Computed values

Task: estimate the MACE-MPA-0 (machine-learned potential) result for K2ScTa2O8 (potassium scandium tantalum oxide) [#123].
Answer: lowest q = 0 optical phonon frequency ν_opt (minus sign if imaginary) -294.0 1/cm

Task: estimate the DFT-PBEsol result for AgAuSc2O4 (silver gold scandium oxide) [#187].
Answer: formation enthalpy -2.29 eV per atom

Q: What does SevenNet-l3i5 (machine-learned potential) give for Ag2AuIn3Sn2 [Pm]?
A: The volume is 24.7 Å³ per atom.

Task: estimate the PET-OMat-S (machine-learned potential) result for InFe3O6 (indium iron oxide) [#146].
Answer: compression modulus 172 GPa

Task: estimate the DFT-PBE result for B1 LaSb (+1.5% biaxial strain in the (001) plane).
Answer: energy difference ΔE with respect to the unstrained lattice 6.229 meV per atom and mean biaxial stress (tension positive) 1.870 GPa

Task: estimate the PBE+D3(BJ) result for AgIO4 [#121] (-0.5% biaxial strain in the (001) plane).
Answer: energy difference ΔE with respect to the unstrained lattice 0.237 meV per atom and mean biaxial stress (tension positive) -0.346 GPa

Q: What does DFT-PBE give for Hg2BiBr (mercury bismuth bromide) [#166] (at 4 GPa) (remark: doubtful)?
A: The c is 22.12 angstrom.

Q: What does PET-MAD-S 1.6+D3(BJ) (machine-learned potential) give for W2Mo2S3Te5 [Pm]?
A: The volume is 23.1 Å³ per atom.

Q: What does revPBE+D3(BJ) give for 3C-CGe (-2% biaxial strain in the (001) plane)?
A: The energy difference ΔE with respect to the unstrained lattice is 11.25 meV per atom and the mean biaxial stress (tension positive) is -7.841 GPa.

Q: What does DFT-PBEsol give for FeCoNi [Imm2] (-0.5% uniaxial strain along [010])?
A: The magnetic moment per atom is 1.59 μB/atom.
Experimentally, unstrained Fe0.333Co0.333Ni0.333 (alloy, Fm-3m) has a saturation moment per atom of 1.702 μB (5 K, SQUID magnetometry).

Task: estimate the DFT (r2SCAN) result for a sheet of Bi2Sb2SeS3Te2.
Answer: EA 4.69 eV

Q: What does DFT-PBE give for TaMoS4 (tantalum molybdenum sulfide) [#187] (-2.4% biaxial strain in the (0001) plane)?
A: The electronic DOS in a window of about ±0.2 eV centered on the Fermi energy is 0.384 states/eV per atom.

Task: estimate the DFT-PBEsol result for bcc In.
Answer: electronic DOS in a window of about ±0.2 eV centered on the Fermi energy 0.470 states/eV per atom, average Fermi velocity 14.89 10⁵ m/s, elastic constant C11 41.73 GPa, elastic constant C12 44.98 GPa and elastic constant C44 10.71 GPa

Q: What does DFT (r2SCAN) give for SnWO5 (tin tungsten oxide) [#26] (+1% uniaxial strain along [001])?
A: The first-shell O bond distance (max.) is 1.975 angstrom and the average transverse strain is -0.098 %.

Q: What does DFT-PBEsol give for O4SiZr [#31]?
A: The volume is 10.3 Å³ per atom.
When O4SiZr (I41/amd) is measured, the volume is 10.95 Å³/atom (diffraction).

Q: What does DFT-PBEsol give for zinc-blende GaN?
A: The G_Hill is 103.7 GPa, the Hill Young's modulus EH is 262.1 GPa, the elastic constant C11 is 265.4 GPa, the elastic constant C12 is 144.5 GPa and the elastic constant C44 is 148.9 GPa.
When GaN (F-43m) is measured, the C11 is 285 GPa (4.7 K, picosecond acoustics). When GaN (F-43m) is measured, the Young's modulus is 293 GPa (film, Berkovich nanoindentation), the C12 is 149 GPa (film, 515 nm, 295 K, surface Brillouin scattering) and the C44 is 157.7 GPa (film, 515 nm, 295 K, surface Brillouin scattering). When GaN (P63mc) is measured, the shear modulus is 123 GPa (isotropic average of measured elastic constants).

Q: What does DFT-PBEsol give for NaLiLu2O4 (sodium lithium lutetium oxide) [#119]?
A: The elastic constant C44 is 74.93 GPa.

Q: What does DFT (r2SCAN) give for ordered Sc0.625Al0.375N [#166] (-4.5% uniaxial strain along [1-100])?
A: The average transverse strain is 1.046 %.

Task: estimate the rigid-ion Morse (force field) result for ordered Zr0.5Ti0.5O2 [#8] (remark: doubtful).
Answer: volume 13.9 Å³ per atom

Task: estimate the optB88-vdW result for ordered Sn0.125Si0.875C [#8] (remark: doubtful).
Answer: conduction-band effective mass 0.36 m₀

Q: What does SevenNet-0 (machine-learned potential) give for h-MgO (at 12 GPa) (remark: without LO-TO splitting)?
A: The highest Γ-point phonon frequency is 581 1/cm.
Experiment gives MgO (rocksalt, Fm-3m) at ambient pressure a highest zone-centre phonon of 401 cm⁻¹ (powder, IR absorption).

Task: estimate the r²SCAN+rVV10 result for monoclinic O2Zr [#14] (remark: doubtful).
Answer: harmonic mean of the directional hole effective masses 2.892 m₀

Task: estimate the r²SCAN+rVV10 result for ordered Ga0.6Al0.4N [#160] (+1.5% biaxial strain in the (0001) plane).
Answer: conduction-band effective mass 0.22 m₀

Task: estimate the DFT (r2SCAN) result for WNb3 [P4/mmm] (-0.8% biaxial strain in the (100) plane).
Answer: electronic DOS in a window of about ±0.2 eV centered on the Fermi energy 1.081 states/eV per atom, energy difference ΔE with respect to the unstrained lattice 1.173 meV per atom and mean biaxial stress (tension positive) -1.345 GPa

Q: What does DFT-PBEsol give for TiTa7Al2C6 (titanium tantalum aluminum carbide) [#156] (-1% biaxial strain in the (0001) plane)?
A: The electronic DOS in a window of about ±0.4 eV centered on the Fermi energy is 0.246 states/eV per atom, the energy difference ΔE with respect to the unstrained lattice is 4.244 meV per atom and the mean biaxial stress (tension positive) is -5.273 GPa.

Task: estimate the DFT-PBEsol result for HfWTi2O8 (hafnium tungsten titanium oxide) [#115] (+3% biaxial strain in the (110) plane, other dimensions held).
Answer: magnetic moment per atom 0.12 μB/atom

Q: What does PET-OMAD-S (machine-learned potential) give for Sc2GaN3 (scandium gallium nitride) [#164]?
A: The formation enthalpy is -1.44 eV per atom.

Task: estimate the MACE-MPA-0+D3(BJ) (machine-learned potential) result for Sb2Te3 [#166] (-1.5% biaxial strain in the (0001) plane).
Answer: energy difference ΔE with respect to the unstrained lattice 2.235 meV per atom and mean biaxial stress (tension positive) -0.773 GPa

Q: What does DFT-PBE give for olivine-type Mg2S4Sn (-1.2% uniaxial strain along [010])?
A: The first-shell Sn bond distance (max.) is 2.432 angstrom and the average transverse strain is 0.305 %.

Q: What does HSEsol give for AlGaNSb [#25]?
A: The computed E_gap is 0.00 eV.

Task: estimate the SevenNet-0 (machine-learned potential) result for BaNi2O8P2 [#148] (+1% biaxial strain in the (10-10) plane).
Answer: energy difference ΔE with respect to the unstrained lattice 0.869 meV per atom and mean biaxial stress (tension positive) 1.103 GPa

Q: What does SevenNet-0+D3(BJ) (machine-learned potential) give for Mo2Se3Te [P3m1] (+0.5% uniaxial strain along [11-20])?
A: The volume is 21.2 Å³ per atom.